Calculated properties

Crystal & Space group & System & Theory & Result & experimental value \\
\hline
Pt$_3$Au/Pt(111) (T = 25 °C, p = 1000 Pa) & - & - & PBE & lowest exchange energy E$_{ex}$ with the second layer 0.35 eV; energy barrier for O + H 1.13 eV; OH + H activation energy (E$_a$) 0.27 eV; cleaning time (log10 of the value in seconds) 5.54 & - \\
SrSiAs$_2$ & I$\bar{4}$2d & - & the study of doping limits (r2SCAN, against HSE06's band edges) & E$_{pin}$(p-type) − E$_{VBM}$ -0.82 eV & - \\
YSnSbO6 & Pna21 & - & HSE06 & calculated E$_g$^dir 4.23 eV & - \\
LiNi$_2$P$_2$ & I4/mmm & - & GGA-PBE & volume 13.1 Å³ per atom & volume = 13.04 Å³/atom (diffraction) \\
TiRe$_4$OsN$_2$ & P$\bar{3}$m1 & (10$\bar{1}$0) face & r²SCAN & surface formation energy 2.98 J/m2 & - \\
MgZrCu$_2$Sn$_2$ & P$\bar{4}$m2 & (001) face & PET-MAD & MLIP molecular adsorption energy of H$_2$ (MLIP-relaxed structures) -0.35 eV & - \\
monoclinic scandium indium fluoride (ScInF6) & P2/c & - & r2SCAN+rVV10 & conduction-band density of states effective mass 0.67 m0; minimum directional electron effective mass 0.64 m0; largest principal value of the conduction-band effective mass tensor 0.71 m0; splitting between the lowest and next conduction bands at the conduction band minimum 1.16 eV; DOS effective mass m$_d$* for holes 11.82 m0; hole effective mass in the lightest direction 8.49 m0 & - \\
Si: the Si(001) surface with 1 As, 2 Cl and 2 H added, structure 82c2bc & - & - & PBEsol & E$_{rel}$ (start = 0) -0.27 eV & - \\